DFT results

According to HSE06, La2O7SrY2 (No. 63) has a calculated bandgap of 5.3 eV.

According to r2SCAN, a (011) slab of AsPZn (No. 24) has a specific surface energy of 0.8 J m-2.

At the r2SCAN level, B2CTh (No. 166) shows a mass per unit volume of 8.89 g/cm^3, an E_compound − E_competing phases of -6 meV/atom, a cohesive energy Ec of 7.08 eV per atom and a density of states at the Fermi level of 0.17 per eV per atom.

According to r2SCAN, Hf2CSb (P63/mmc) has a mass per unit volume of 11.75 g/cm^3, an E_compound − E_competing phases of 25 meV/atom, a cohesive energy Ec of 6.55 eV per atom and a density of states at the Fermi level of 0.43 per eV per atom.

At the r²SCAN+DMFT at 600 K with a fixed double counting, paramagnetic level, A15 GeMo3 shows a gap in the paramagnetic DMFT spectral function of 0.0 eV, a ratio of the DMFT effective mass to the band mass of 1.10, a DMFT-calculated electronic heat capacity coefficient per f.u. of 5.1 mJ/(mol K²) and an instantaneous on-site magnetic moment m_inst (DMFT) of 1.738 Bohr magnetons. In the lab, it shows a band gap of 0 eV (a metal, no gap).

According to AFQMC on cohesion (with the RPA's size correction), CaF4Mg (No. 13) has an AFQMC cohesive energy of 5.155 eV per atom and a correlation share of E_coh of 23 %.

According to the RPA on the spins' coupling (on r²SCAN+U's orbitals), Ruddlesden-Popper Fe2O6Sr3 (No. 139) has an E_AFM − EFM (RPA) of -186 meV per magnetic atom.

According to PBEsol+DMFT at 600 K with a fixed double counting, paramagnetic, CoMn2Pb (No. 44) has a gap in the paramagnetic DMFT spectral function of 0.0 eV, a maximum DMFT instantaneous local moment √⟨m_z²⟩ of 3.69 Bohr magnetons and a maximum persistent local magnetic moment along one axis in the paramagnetic state (DMFT) of 3.56 Bohr magnetons.